With PBE+D3(BJ), we obtain for As substituting for Se (site 4 of 4) in NbWSe4 in P-3m1 (1 in 24) a unit-cell edge length a of 3.341 angstrom, a unit-cell parameter c of 25.27 angstrom, a mean distance between the dopant and its 3 nearest neighbours of 2.587 angstrom and a relative variation of the volume per atom of -0.453 %.

Calculations on Sn-site Sb (Sb_Sn) in SnCSi6 in #160 (substitution level 1/4) with GFN1-xTB (tight binding) (remark: doubtful: this method may have relaxed the cell to another structure than the given one) yield an electronic density of states near the Fermi level (within about 0.4 eV) of 0.357 states/eV per atom.

With PW91, we obtain for InAu3O2 in #51 an electronic density of states near the Fermi level (within about 0.4 eV) of 0.181 states/eV per atom.

With PET-MAD-S 1.6 (machine-learned potential), we obtain for CsK3Cl4 in Pm-3m an incompressibility of 17 GPa.

With vdW-DF-cx, we obtain for the (100) surface of TiMoGe2Si2 in #5 (6.3 Å slab) a work function Φ of 4.31 eV.

Calculations on the (11-20) surface of CdHgTe2 in #160 (9.4 Å slab) with PBE yield a computed minimum direct energy gap of 0.906 eV.

With PBEsol, we obtain for the (0001) surface of hexagonal Rb3Sb (11.1 Å slab) an electron affinity of 1.84 eV. Experiment gives Rb3Sb (cubic) an electron affinity of 1.2 eV (p-type).

With PBEsol, we obtain for zircon (ZrSiO4) a volume per atom of 10.9 A^3/atom. When it is measured, the volume is 10.95 Å³/atom (diffraction).

Calculations on a thin film exposing the (100) face of HgIn2 (approx. thickness 9 Å, Zn instead of the outermost Hg) with PBEsol (remark: doubtful) yield an electronic density of states near the Fermi level (within about 0.2 eV) of 0.461 states/eV per atom.

Calculations on a neutral Sn-on-Ge antisite defect (Sn_Ge) (next to 3 S and 3 Se) in SnGe2SSe2 in #156 (vs. pure elements, 24 atoms/cell) with MACE-MPA-0 (machine-learned potential) yield a formation enthalpy of -0.37 eV.

Calculations on the (001) surface of HfTa2Ge6 in #21 (13.7 Å slab) with r2SCAN yield an electronic density of states near the Fermi level (within about 0.2 eV) of 0.516 states/eV per atom.

Calculations on the (101) surface of L10 CoPt in #123 (10.9 Å slab) with PBE yield a work function Φ of 5.16 eV.

With LDA, we obtain for Zn-site In (In_Zn) in Li2Pd4ZnSn in #166 (substitution level 1/4) an electronic density of states near the Fermi level (within about 0.4 eV) of 0.385 states/eV per atom.

Calculations on In4AsP3 in P-43m with PBEsol yield an incompressibility of 64 GPa.

Calculations on the (100) surface of AlGa2N3 in Imm2 (4.7 Å film) with HSE06@PBE yield an ionization potential (IP) of 6.25 eV.

Calculations on a 2D form of ZrSSe in #186 (4-layer-thick film) with r2SCAN (remark: doubtful) yield an electron affinity of 5.68 eV.

Calculations on neutral interstitial O (O_i) in MgCd2Hg3S6 in #8 (36-atom host supercell) with PBEsol yield a computed largest energy gap near the Fermi level of 0.223 eV and a computed E_LUMO − E_HOMO of 0.223 eV.

Calculations on Ga3P2As in #44 with HSE06@PBE yield a computed VBM–CBM gap of 2.13 eV.

With PBE+D3(BJ), we obtain for S-site As (As_S) (site 7 of 8) in SnZrS4 in #156 (doped with 4.17% arsenic) a unit-cell edge length a of 3.654 angstrom, a unit-cell parameter c of 23.07 angstrom, a mean distance between the dopant and its 3 nearest neighbours of 2.683 angstrom and a relative variation of the volume per atom of -0.563 %.

Calculations on the (001) surface of B1 PbTe (6.4 Å slab) with LDA yield an electron affinity of 3.55 eV. Experiment gives PbTe (Fm-3m) an electron affinity of 4.6 eV (photoemission).

With PBE0@PBE, we obtain for the (0001) surface of corundum-type Ga2O3 (9.1 Å slab) a computed minimum direct energy gap of 5.073 eV. As measured, bulk Ga2O3 (α (corundum), R-3c) has a smallest direct gap of 5.3 eV.

Calculations on YScAlN3 in #15 with PBE yield a harmonic mean of the directional hole effective masses of 0.403 mₑ, a G_VRH of 100.0 GPa, an E_VRH of 253.2 GPa and a highest Gamma-point phonon wavenumber of the calculated cell of 653.5 cm⁻¹.

With GFN1-xTB (tight binding), we obtain for B8P3N5 in Cm a harmonic mean of the directional hole effective masses of 0.523 mₑ, a G_VRH of 211.2 GPa, an E_VRH of 497.8 GPa, a highest Gamma-point phonon wavenumber of the calculated cell of 991.9 cm⁻¹, an excess enthalpy over a mechanical mixture of P63mc BN and P63mc BP of 414.3 meV atom⁻¹ and a Voigt-Reuss-Hill Poisson ratio ν_VRH of 0.178.

Calculations on the (110) surface of MnRh in #221 (4.2 Å slab) with PBEsol yield a computed VBM–CBM gap of 0.00 eV.

With PBEsol, we obtain for the (100) surface of GaPO4 in #82 (9.9 Å slab) an electron affinity of 5.27 eV.

Calculations on MoSSe in #164 with HSE06@PBE yield a computed minimum direct energy gap of 2.216 eV.

Calculations on the (0001) surface of β-Si3N4 in P63/m (5.8 Å film) with PBE+D3(BJ) yield an ionization potential (IP) of 5.96 eV.

With PBE, we obtain for the (110) surface of chalcopyrite MgSiP2 in I-42d (8.1 Å film) an ionization potential (IP) of 5.36 eV.

With LDA, we obtain for the (101) surface of LaSbTe in P4/nmm (7.9 Å film) an ionization potential (IP) of 5.21 eV.

With r2SCAN, we obtain for Si-site Sn (Sn_Si) (site 1 of 2) in tr6-CaSi2 (substitution level 1/16) (remark: doubtful) an electronic density of states near the Fermi level (within about 0.4 eV) of 0.146 states/eV per atom.

Calculations on BaSc4Si3 in #123 with rSCAN yield an electronic density of states near the Fermi level (within about 0.4 eV) of 0.661 states/eV per atom.

With PBEsol, we obtain for PdNiSi2 in Pmc21 an electronic density of states near the Fermi level (within about 0.2 eV) of 0.243 states/eV per atom.